Computed values

LiTaSe3 [R-3c] by r²SCAN → mass density 6.281 g cm⁻³, avg. NN distance r_NN 2.526 Å, unit-cell parameter a 6.742 Å, c 17.12 Å, mean distance d_avg of the 6 nearest atoms from the Ta site 2.560 Å
Cs2PbZnBr6 [P4/mmm] by r²SCAN → mass density 4.663 g cm⁻³, avg. NN distance r_NN 2.931 Å, unit-cell parameter a 5.768 Å, c 10.89 Å, mean distance d_avg of the 6 nearest atoms from the Zn site 2.734 Å
3R-tantalum(IV) sulfide [#160] by PBE+D3(BJ) → mass density 7.248 g cm⁻³, avg. NN distance r_NN 2.466 Å, unit-cell parameter a 3.300 Å, c 17.86 Å, mean distance d_avg of the 6 nearest atoms from the Ta site 2.467 Å [lab value: a = 3.32, c = 17.94 Å (3-layer polytype, powder X-ray diffraction); TaS2 (hexagonal): density = 6.86 g/cm³ (298 K)]
PtPdBr8 [#44] by PBE → mass density 5.470 g cm⁻³, avg. NN distance r_NN 2.486 Å, unit-cell parameter a 8.256 Å, lattice parameter b 8.612 Å, c 8.034 Å, mean first-shell distance at the Br site 2.553 Å